Computed values

| Formula | Space group | Case | Method | Remark | top zone-centre optical mode [cm^-1] | lab value |
|---|---|---|---|---|---|---|
| MgSe₂Zn | P6₃mc | - | PBEsol+D3(BJ) | without LO-TO splitting | 347 | - |
| zinc germanium nitride (ZnGeN₂) | R3m | pressure: 5 GPa | PBEsol | without LO-TO splitting | 790 | ZnGeN2 (Pna21) at ambient pressure: highest zone-centre phonon = 785.9 cm⁻¹ (single crystal, polarized micro-Raman) |
| WMoSe4 | - | sheet, +0.75% uniaxial strain in its plane, at right angles to a shortest lattice vector | GFN1-xTB (tight binding) | without LO-TO splitting | 307 | - |
| Nb4CN3 | Pm-3m | - | PET-OMat-S (machine-learned potential) | without LO-TO splitting | 506 | - |
| STeZn₂ | R3m | +2.25% [0001] uniaxial strain | PBEsol | without LO-TO splitting | 293 | - |
| SeSn₃Te₂ | P-3m1 | - | PET-OMAD-S (machine-learned potential) | without LO-TO splitting | 136 | - |
| CNNbZr | P4/mmm | -0.5% [001] uniaxial strain | r²SCAN | without LO-TO splitting | 573 | - |
| HfIr₂ | Fd-3m | - | optB88-vdW | without LO-TO splitting | 262 | - |